{"formula": "B20 CoSi", "sg": "P213", "expt.": "density = 6.58 g/cm³", "xc": "derived from the RPA on the volume (on r2SCAN's orbitals)", "density calculated in the random-phase approximation [g/cm³]": 6.58}
{"formula": "VCoSi", "sg": "Pnma", "expt.": "volume = 12.23 Å³/atom (293 K, diffraction)", "xc": "r²SCAN", "volume per atom [Å^3/atom]": 11.9}
{"formula": "Ca3RuO6", "sg": "P21/c", "case": "(111) surface", "xc": "r²SCAN", "surface energy σ [J m⁻²]": 0.93}
{"formula": "KGe2N3 (110) surface", "sg": "Cmc21, orthorhombic", "xc": "r²SCAN", "surface energy σ [J m⁻²]": 0.91}
{"formula": "KNaCdO2", "sg": "C2/c, monoclinic", "xc": "r²SCAN", "bulk modulus K [GPa]": 53}
{"formula": "Ti3S", "sg": "Cmcm", "xc": "r²SCAN", "volume per atom [Å^3/atom]": 15.1}
{"formula": "wurtzite InAs", "xc": "the RPA on a second structure type (on r2SCAN's orbitals)", "RPA total energy of the NaCl-type polymorph relative to this structure [meV atom⁻¹]": 201}
{"formula": "Ti4MoC4N", "sg": "R-3m, rhombohedral", "xc": "r²SCAN", "E_f [eV atom⁻¹]": -1.00}
{"formula": "grossite (CaAl4O7)", "xc": "HSE06", "calculated minimum vertical gap between the valence and conduction bands [eV]": 5.83}
{"formula": "MoBrCl3", "sg": "C2/m, monoclinic", "xc": "r2SCAN+D4", "calculated band gap Eg [eV]": 0.00}
{"formula": "Ti3O4", "sg": "I4/mmm, tetragonal", "xc": "r²SCAN", "volume per atom [Å^3/atom]": 9.9}
{"formula": "K2CaI4", "sg": "Pbam", "xc": "diffusion Monte Carlo on cohesion (with LDA's fixed nodes)", "DMC cohesive energy [eV atom⁻¹]": 3.129}
{"formula": "A15 Nb3Ga", "expt.": "bulk modulus = 198 GPa (powder)", "xc": "PBEsol", "bulk modulus K [GPa]": 180}
{"formula": "YAuS2", "sg": "R-3m, rhombohedral", "xc": "HSE06", "tensile modulus [GPa]": 34.6, "shear modulus μ [GPa]": 12, "B [GPa]": 60}
{"formula": "Mn2CoGe", "sg": "Imm2, orthorhombic", "xc": "r²SCAN", "E_f [eV atom⁻¹]": -0.14}
{"formula": "wolframite-type MgWO4", "expt.": "formation enthalpy = -1517 kJ/mol (298 K, Kubaschewski's thermochemical tables)", "xc": "r²SCAN", "E_f [eV atom⁻¹]": -2.65}
{"formula": "ThCr2Si2-type LaCo2Si2", "sg": "I4/mmm", "case": "(001) surface", "xc": "r²SCAN", "surface energy σ [J m⁻²]": 1.42}
{"formula": "Ag2InAlSe4", "sg": "I-4", "xc": "r²SCAN", "shear modulus μ [GPa]": 15, "tensile modulus [GPa]": 42}
{"formula": "Hg3ZnS4", "sg": "P-43m, cubic", "xc": "G0W0@r2SCAN, before the exciton", "calculated Eg (G0W0, no excitonic correction) [eV]": 0.93}
{"formula": "zinc-blende InSb", "sg": "F-43m", "expt.": "bulk modulus = 46.7 GPa (298 K, from single-crystal elastic constants)", "xc": "r²SCAN", "bulk modulus K [GPa]": 44}
{"formula": "MgZn3Te4", "sg": "I-42m, tetragonal", "xc": "r2SCAN+rVV10", "crystal density [g/cm³]": 5.15, "energy relative to the most stable decomposition products [meV atom⁻¹]": 13, "cohesive energy per atom [eV atom⁻¹]": 2.74}
{"formula": "LaCoO3", "sg": "C2/c", "case": "(11-1) surface", "xc": "r²SCAN", "surface energy σ [J m⁻²]": 1.19}
{"formula": "Sr2ScSbO6", "sg": "P21/c, monoclinic", "xc": "r²SCAN", "bulk modulus K [GPa]": 159}
{"formula": "half-Heusler ZrPdPb", "xc": "r2SCANh", "volume per atom [Å^3/atom]": 22.1}
{"formula": "TeSe3O9", "sg": "Cc, monoclinic", "xc": "r²SCAN", "shear modulus μ [GPa]": 19, "tensile modulus [GPa]": 45}
{"formula": "AgHg2AlS4", "sg": "I-42m, tetragonal", "xc": "HSE06", "calculated minimum vertical gap between the valence and conduction bands [eV]": 1.57, "calculated band gap with SOC [eV]": 1.54}
{"formula": "Zr2Si", "sg": "I4/mcm, tetragonal", "xc": "the RPA on the bulk modulus (on r2SCAN's orbitals)", "B0 (RPA) [GPa]": 134.3}
{"formula": "In3Te2", "sg": "R-3m, rhombohedral", "xc": "r²SCAN", "E_f [eV atom⁻¹]": -0.34}
{"formula": "Ruddlesden-Popper Sr3Fe2O6", "xc": "PBEsol+DMFT at 600 K, paramagnetic", "max. local √⟨m_z²⟩ (DMFT) [μB]": 4.67, "maximum single-axis long-lived local moment of the paramagnetic phase from DMFT [μB]": 4.64, "DMFT band gap in the paramagnetic phase [eV]": 2.2}
{"formula": "vanadomalayaite (CaVSiO5)", "xc": "r2SCAN+U", "volume per atom [Å^3/atom]": 11.2}
{"formula": "MoCoB", "sg": "Pnma, orthorhombic", "xc": "r²SCAN", "shear modulus μ [GPa]": 195, "tensile modulus [GPa]": 489}
{"formula": "BaGa2GeS6", "sg": "P1, triclinic", "xc": "HSE06", "total magnetic moment per atom [μB per atom]": 0.00}